In2AuCo in Cmmm, +3% biaxial (100) strain at constant perpendicular cell length
functional: DFT-PBE
remark: doubtful
net magnetic moment: 0.31 μB per atom

CoNi2Al3 in P4/mmm, -1% biaxial strain in the (001) plane
functional: DFT-PBEsol
net magnetic moment: 0.00 μB per atom

LiFe11O17 in Cm
functional: PBE+U
net magnetic moment: 0.52 μB per atom

Mo4CrNiP6 in C2/m
functional: DFT-PBE
net magnetic moment: 0.00 μB per atom

CrBiO3 in R32, uniaxially strained by -3% along [0001], zero transverse strain
functional: PBE+U
net magnetic moment: 0.60 μB per atom
lab value: unstrained CrBiO3 (C2/c): saturation moment per atom = 0.01 μB (in a saturating field, approximate weak net moment of antiferromagnet, below 120 K)

In8AuCuMn2 in P422, uniaxially strained by +2% along [110], zero transverse strain
functional: DFT-PBE
net magnetic moment: 0.02 μB per atom

FeLaCa2O6 in R-3, in the unit cell of Sr2LaFeO6
functional: PBEsol+U
net magnetic moment: 0.30 μB per atom

B2 HfCo in Pm-3m
functional: MS2
remark: not the ground state; doubtful
net magnetic moment: 0.50 μB per atom

V3AgO8 in P2_1/m
functional: DFT (r2SCAN)
net magnetic moment: 0.00 μB per atom

MnRb2Se2 in Ibam, applied [010]–[100] shear of +1.8%
functional: DFT (LDA)
net magnetic moment: 1.00 μB per atom

TiBiFe2O6 in R3, at 9 GPa
functional: SCAN
net magnetic moment: 0.02 μB per atom

Co2FeVO6 in P-1
functional: PBE+U
net magnetic moment: 0.00 μB per atom

GaPtMn in P6_3/mmc, -1.6% (0001) biaxial strain
functional: DFT-PBE
net magnetic moment: 1.08 μB per atom
lab value: unstrained GaPtMn (Ni2In type, P63/mmc): saturation moment per atom = 0.8767 μB (powder, 4 K, VSM magnetometry)

karelianite (V2O3), applied [11-20]–[1-100] shear of +3%
functional: DFT-PBE
net magnetic moment: 0.45 μB per atom

Fe2PBi in P-6m2, under an applied pressure of 7.5 GPa
functional: DFT-PBE
remark: doubtful
net magnetic moment: 0.46 μB per atom

Al9CoMg3Si5 in P-62m
functional: DFT-PBE
net magnetic moment: 0.00 μB per atom

HfZrCrN3 in P3m1
functional: WC
net magnetic moment: 0.00 μB per atom

VCl3, atomically thin sheet
functional: LDA+U
remark: not the ground state
net magnetic moment: 0.00 μB per atom

PtVS4 in P2/m
functional: LDA (VWN)
net magnetic moment: 0.18 μB per atom

V2WMoTe8 in P3m1, +1% biaxial strain in the (0001) plane, other dimensions held
functional: DFT-PBE
net magnetic moment: 0.16 μB per atom

Na4IrO4 in I4/m, -3.6% uniaxial strain along [110]
functional: DFT (r2SCAN)
net magnetic moment: 0.07 μB per atom

RuNbO4 in I-4m2
functional: DFT (r2SCAN)
net magnetic moment: 0.17 μB per atom

CsMnF3 in Pm-3m, on the lattice of RbMnF3
functional: DFT-PBEsol
net magnetic moment: 0.00 μB per atom

Pd2CoNiO4 in P2/m, -3% uniaxial strain along [001]
functional: DFT-PBEsol
net magnetic moment: 0.12 μB per atom

FeTaO2Se2 in Cmmm
functional: DFT (LDA)
remark: not the ground state
net magnetic moment: 0.00 μB per atom

Co7Ir in P-6m2
functional: DFT-PBE
net magnetic moment: 1.43 μB per atom

NaVO2 in R-3m, -1.5% biaxial strain in the (001) plane
functional: DFT-PBE
remark: not the ground state
net magnetic moment: 0.50 μB per atom

VHfBa2O6 in P4/mmm
functional: DFT-PBE
net magnetic moment: 0.10 μB per atom

Pd2CoFe9 in P4/mmm, +1.5% (001) biaxial strain
functional: DFT (r2SCAN)
net magnetic moment: 2.32 μB per atom

MnS in R-3m, +2.4% (0001) biaxial strain
functional: DFT (LDA)
net magnetic moment: 0.00 μB per atom

EuTe in Fm-3m, uniaxially strained by -1% along [111]
functional: DFT-PBEsol
net magnetic moment: 3.48 μB per atom

Al7Ni3Co4 in P3m1
functional: DFT-PBE
net magnetic moment: 0.33 μB per atom